PET-OMAD-S (machine-learned potential) predicts that Ag2 Ga1 In1 Te4 [Fmm2, No. 42] has an average volume per atom of 31.6 Å3/atom. Experimentally, LiAlO2 (P41212) has a volume of 10.43 Å³/atom (345 K, diffraction). LDA predicts that α-lithium aluminate [R-3m, No. 166] has an average volume per atom of 7.8 Å3/atom. In the lab, Ba1 Hg1 O2 (P6322) shows a volume of 20.59 Å³/atom (diffraction). MACE-MPA-0 (machine-learned potential) gives Ba1 Hg1 O2 [R-3m, No. 166] an average volume per atom of 24.8 Å3/atom. PBE gives Hf1 O6 Sr2 Ti1 [P4/mmm, No. 123] an average volume per atom of 13.3 Å3/atom. LDA gives As2 Ge1 Pb1 [R3m, No. 160] an average volume per atom of 29.1 Å3/atom. PET-OMat-S (machine-learned potential) gives Cu1 Rh1 [Pmma, No. 51] an average volume per atom of 13.2 Å3/atom. As measured, LaScO3 (Pnma) has a volume of 13.31 Å³/atom (diffraction). MACE-MPA-0 (machine-learned potential) gives LaScO3 [P3m1] an average volume per atom of 14.3 Å3/atom. PBE predicts that Sc4In2AlN7 [R3m] (+0.75% uniaxial strain along [0001]) has an average volume per atom of 11.6 Å3/atom. PBEsol gives Li$_{3}$SbS$_{4}$ (lithium thioantimonate) [I-43m, No. 217] an average volume per atom of 19.1 Å3/atom. Measurements on H1 I1 Li2 O1 (Pnma) find a volume of 19.12 Å³/atom (diffraction). RPBE predicts that H1 I1 Li2 O1 [Pnma, No. 62] has an average volume per atom of 21.2 Å3/atom. PBE predicts that MoGeSi [I4mm] has an average volume per atom of 14.6 Å3/atom. Measurements on Bi (R-3m) find a volume of 35.39 Å³/atom (diffraction). LDA predicts that Bi [Fm-3m] has an average volume per atom of 30.0 Å3/atom.